Calculated properties

At the r²SCAN+D3(BJ) level, BiAs7Se12 [Pm] shows a harmonic average of the effective mass of holes over crystal directions of 0.779 m_e.
At the LAK level, RbRuS2 [C2/c] (remark: doubtful: the average over energy may be far from the value at the Fermi level itself, and can even change the other way) shows an electronic density of states near the Fermi level (within about 0.2 eV) of 0.918 states/eV per atom.
At the DFT (r2SCAN) level, MgNiC2 [P4/nmm] shows a C44 of 52.11 GPa, a ν (Hill average) of 0.295, a polycrystalline longitudinal sound velocity of 7.580 km/s, a S-wave velocity of the polycrystalline material of 4.084 km/s and a Debye temperature from elastic wave velocities of 624.5 K.
At the vdW-DF3-opt1 level, VZnHgGa [Pmmm] shows a calculated band gap of 0.00 eV.
According to MACE-MPA-0 (machine-learned potential), Ba7ScBi2O2 [I4/mmm] has an incompressibility of 19 GPa.
According to DFT (r2SCAN), Rh3Ni7 [C2/m] has a magnetic moment per atom of 0.85 μB/atom.
According to DFT (r2SCAN), Ni2AuZn [P4/mmm] has a formation energy per atom of -0.09 eV atom⁻¹.
According to MACE-MPA-0 (machine-learned potential), Pb3SnSe3Te [Amm2] has a formation energy per atom of -0.49 eV atom⁻¹.
At the r²SCAN+SOC level, Mg3Cd4Se7 [R3m] shows a harmonic average of the effective mass of holes over crystal directions of 0.363 m_e.
According to DFT (LDA), YPd2Sn2 [I4/mmm] (using the YPd2Ge2 cell parameters) has an electronic density of states near the Fermi level (within about 0.2 eV) of 0.431 states/eV per atom.
At the DFT (LDA) level, Pd3Fe7 [C2/m] (ferromagnetic configuration) (remark: doubtful: it includes the strain energy of another functional's geometry) shows a formation energy per atom of 0.17 eV atom⁻¹.
At the DFT (LDA) level, hexagonal WC [P-6m2] ((11-20) biaxial strain, ε = +1.5%) shows an electronic density of states near the Fermi level (within about 0.2 eV) of 0.145 states/eV per atom, a strain-induced change in total energy of 12.88 meV per atom and a mean biaxial stress (tension positive) of 13.58 GPa.
At the DFT (r2SCAN) level, La3CdO [Pm-3m] (using the La3ZnO cell parameters) shows a mean distance to the closest neighbouring atom of 2.716 angstrom and an avg. NN distance at the Cd site (12 neighbors) of 3.547 angstrom.
At the PBEsol+DMFT level, Sc4Pd3In [R-3m] shows a largest paramagnetic-state d-shell local moment at long times of 0.016 μB, a maximum equal-time d-shell moment of 0.753 μB and a m*/m_band of 1.006.
According to r²SCAN+rVV10, CuCoBr2I2 [P1] has a magnetic moment per atom of 0.00 μB/atom.
According to vdW-DF2, VSb3Se8 [R-3m] has a magnetic moment per atom of 0.09 μB/atom.
At the MACE-MPA-0 (machine-learned potential) level, Gd2Rh3Al [R-3m] (remark: without LO-TO splitting) shows a maximum zone-center phonon frequency (no LO-TO splitting) of 303 1/cm.
According to DFT (PBEsol), rhombohedral Ba2BiTaO6 has a median of the energy distribution of optical transitions of 6.328 eV.
At the PBEsol+DMFT level, Hf9Ta2NbO3 [P-3m1] (-2.25% [0001] uniaxial strain, lateral dimensions fixed) shows a largest paramagnetic-state d-shell local moment at long times of 0.121 μB, a maximum equal-time d-shell moment of 1.746 μB and a m*/m_band of 1.017.
According to DFT (PBEsol), Ba2HfO4 [I4/mmm] has a volume of 16.4 A^3/atom.
According to DFT (r2SCAN), BaTa4C6 [P4/mmm] (using the BaTa4O6 cell parameters) has an electronic density of states near the Fermi level (within about 0.4 eV) of 0.496 states/eV per atom.
At the Stillinger-Weber (force field) level, Cd6S2Se3Te [Cm] ((001) biaxial strain, ε = +1.6%) shows a strain-induced change in total energy of 4.355 meV per atom and a mean biaxial stress (tension positive) of 1.548 GPa.
At the TASK level, CoNi4 [I4/mmm] shows a calculated band gap of 0.00 eV.
According to r²SCAN+D3(BJ), C2H4N2O2 [P21/c] has a volume of 8.7 A^3/atom. In experiments on it, the volume is 9.30 Å³/atom (diffraction).
According to MACE-MPA-0 (machine-learned potential), Ti5Ga2C3 [R-3m] has an incompressibility of 157 GPa.
According to DFT (PBEsol), Fe3Au8 [C2/m] (without spin polarization) has an energy relative to the ferromagnetically initialized state of 990.5 meV per Fe atom.
At the DFT (r2SCAN) level, TiWMn4 [P-3m1] shows an incompressibility of 278 GPa.
At the DFT (PBEsol) level, MnAuCoGe [F-43m] shows a formation energy per atom of 0.16 eV atom⁻¹.
At the PET-MAD-S 1.6 (machine-learned potential) level, Zr4TiTaN6 [Amm2] shows a formation energy per atom of -1.83 eV atom⁻¹.
According to DFT (r2SCAN), YScTi2V2Ir4 [C222] ((001) biaxial strain, ε = -1.5%) has an electronic density of states near the Fermi level (within about 0.2 eV) of 0.652 states/eV per atom, a strain-induced change in total energy of 6.180 meV per atom and a mean biaxial stress (tension positive) of -3.834 GPa.
At the PBEsol+DMFT level, CrPt4Ni3 [I4/mmm] (under uniaxial strain of -1.2% in the [001] direction) shows a largest paramagnetic-state d-shell local moment at long times of 2.613 μB and a maximum equal-time d-shell moment of 3.097 μB.
According to DFT (PBEsol), In2Al4As5Bi [P3m1] has a C44 of 24.13 GPa, a ν (Hill average) of 0.292, a polycrystalline longitudinal sound velocity of 4.482 km/s, a S-wave velocity of the polycrystalline material of 2.431 km/s and a Debye temperature from elastic wave velocities of 272.6 K.